Computed values

sX-LDA run on ScB3N4 (space group Pm) finished: calculated smallest direct gap = 1.889 eV
DFT (r2SCAN) run on monoclinic Cu2GeS3 (space group Cc, #9), -0.75% biaxial strain in the (001) plane finished: unit-cell parameter a = 6.375 angstrom, length of lattice vector b = 11.13 angstrom, unit-cell parameter c = 6.468 angstrom, ρ_calc = 4.526 g/cc, average nearest-neighbor distance ⟨dNN⟩ = 2.239 angstrom, distance from germanium to the closest atom in its first coordination shell = 2.205 angstrom [lab value: Cu2GeS3 (Cc): a = 5.3 Å (on the paper's own axes); unstrained Cu2GeS3 (Cc): density = 4.36 g/cm³]
DFT (PBEsol) run on tetragonal Na2RuO2Cl4 (space group I4/mmm, #139) finished: incompressibility = 19 GPa
PBE0-1/3+SOC run on Mg2SeTe (space group I-42d), -1.2% biaxial strain in the (001) plane finished: calculated VBM–CBM gap = 4.26 eV
DFT (r2SCAN) run on rhombohedral Ni5AuSn6 (space group R-3, #148), at 4 GPa finished: average volume per atom = 17.3 A^3/atom
mBEEF run on TaNiSi (space group P-62m) finished: formation energy per atom = -0.55 eV atom⁻¹
DFT (PBEsol) run on AgInS2 (space group R3m) finished: average volume per atom = 24.1 A^3/atom [lab value: AgInS2 (R-3m): volume = 19.76 Å³/atom (diffraction)]
hybrid DFT (HSE06) run on rhombohedral HgGa4P4Se (space group R3m, #160), -0.75% biaxial strain in the (0001) plane finished: average volume per atom = 21.6 A^3/atom